Formula; Symmetry; Case; Functional; Remark; Highest-frequency Γ mode without LO–TO splitting [1/cm]; measured
AgAlSn; F-43m, cubic; -; r2SCAN; without LO-TO splitting; 169; -
BaYAgS2Se; Cmcm; -; PET-OMAD-S (machine-learned potential); without LO-TO splitting; 267; -
O1-NiO2; P-3m1, trigonal; +0.8% axial strain in the [1-100] direction; r2SCAN+D3(BJ); without LO-TO splitting; 679; -
CoLa2Si; R3m, rhombohedral; -; HSE06; without LO-TO splitting; 329; -
ordered PbSe0.5S0.25Te0.25; Cm, monoclinic; +2% axial strain in the [001] direction; PET-MAD-S 1.6 (machine-learned potential); without LO-TO splitting; 170; -
CN; Pnnm, orthorhombic; -3% (010) biaxial strain; HSE06; without LO-TO splitting; 1499; unstrained CN (Pbca): highest zone-centre phonon = 2340 cm⁻¹ (20 K, Raman spectroscopy)
Ba2BiK2Sb; P-4m2, tetragonal; -; PET-MAD-S 1.6 (machine-learned potential); without LO-TO splitting; 137; -
MoN3Y; Pmc21, orthorhombic; -; r2SCAN; without LO-TO splitting; 928; -